When hexagonal iron monosilicide in P63/mmc (starting prototype: wurtzite) is calculated with PBE, the DOS within ~0.2 eV of E_F is 1.023 states/eV per atom, the average v_F is 2.780 10⁵ m/s, the spin polarisation near the Fermi level is -52.90 %, the largest local spin magnetic moment μ_spin is 1.592 μB and the relative energy E_rel (reference: P213 structure) is 737.1 meV per atom.
We ran PBE on rhombohedral Li16Nb2N8O in R-3 (-1.6% biaxial strain parallel to (0001)) (remark: doubtful) and found that its directionally averaged hole effective mass (harmonic mean) is 2.886 mₑ.
We ran PBE on rhombohedral TaNbCN in R3m and found that its in-plane ρλ product is 6.950 10⁻¹⁶ Ω m² and its ρλ product along [001] is 20.65 10⁻¹⁶ Ω m².
We ran PBEsol+D3 on tetragonal In2AlNSb2 in I-4m2 and found that its DOS within ~0.2 eV of E_F is 0.339 states/eV per atom.
We ran GFN1-xTB (tight binding) on 2H-Si0.5Ge0.5 (-1.6% biaxial strain parallel to (0001)) and found that its strain-induced change in total energy is 6.375 meV per atom and its half-trace of the in-plane stress tensor (compression negative) is -2.825 GPa.
When trigonal ordered Hg0.5Zn0.5S0.75Se0.25 in P3m1 is calculated with PET-OMat-S (machine-learned potential), the E_form is -0.42 eV/atom.
We ran PET-OMAD-S (machine-learned potential) on orthorhombic yttrium orthotantalate in Imm2 and found that its volume is 21.7 Å³ per atom. Experiment gives YTaO4 (P2/c) a volume of 12.22 Å³/atom (diffraction).
When L12 CuNi3 is calculated with LDA, the volume is 10.2 Å³ per atom.